DFT results

* AgHgSI in Pmma: r2SCAN+D4 E_form -0.28 eV per atom
* K1 Li12 Na1 S7 in I4mm: r2SCAN+rVV10 E_form -1.48 eV per atom
* ZrTaB2 in Amm2: r2SCAN meta-GGA E_form -0.79 eV per atom
* Ca2 N1 Na1 in Cmcm: r2SCAN meta-GGA E_form -0.62 eV per atom
* Ca3Cu2O4Cl2 in I4/mmm: optB86b-vdW E_form -2.17 eV per atom
* Cr1 Mn1 Te2 in P4₂/mmc: r2SCAN+rVV10 E_form -0.31 eV per atom
* Ge3 Pt1 Sr3 Zn2 in P-6m2: r2SCAN+rVV10 E_form -0.70 eV per atom
* ScO in Pm-3m: r2SCAN meta-GGA E_form -2.77 eV per atom
* Mg3SnTe in P3m1: r2SCAN+rVV10 E_form -0.45 eV per atom
* H2 K2 S3 Sn1 in P1: r2SCAN meta-GGA E_form -0.77 eV per atom
* H3 Li2 Pt1 in Immm: r2SCAN meta-GGA E_form -0.49 eV per atom
* As1 Cu1 N1 Sr1 in P4/nmm: r2SCAN meta-GGA E_form -0.60 eV per atom
* Ba2PtCl2 in P-3m1: r2SCAN+D3 E_form -2.01 eV per atom
* orthorhombic FeTe₂: r2SCAN+rVV10 E_form -0.10 eV per atom; vs experimental value: formation enthalpy -17.3 kcal/mol (ε, 298 K)
* Cs1 Pb7 in R-3m: r2SCAN meta-GGA E_form -0.07 eV per atom
* Hf4 S3 Zr1 in P-6m2: r2SCAN meta-GGA E_form -1.34 eV per atom
* Ba8Pt in I4/mmm: r2SCAN meta-GGA E_form -0.23 eV per atom
* Ag1 S2 Zr1 in P6₃/mmc: r2SCAN meta-GGA E_form -1.18 eV per atom
* Pd1 Zr1 in Cmcm: DFT (PBEsol) E_form -0.67 eV per atom; vs experimental value: Pd1 Zr1 (Cm): formation enthalpy -122.6 kJ/mol (high-temperature mixing calorimetry at 1400 K)
* Cl5 In3 Se2 in P3: HSE06+D3 E_form -1.08 eV per atom
* Ge2 La1 Ni1 Si1 in Imm2: r2SCAN meta-GGA E_form -0.63 eV per atom
* O4 Rh1 V1 in Cmmm: r2SCAN meta-GGA E_form -1.80 eV per atom
* H3 Lu1 in Fm-3m: r2SCAN meta-GGA E_form -0.57 eV per atom
* La2C2I in C2/m: r2SCAN+rVV10 E_form -0.90 eV per atom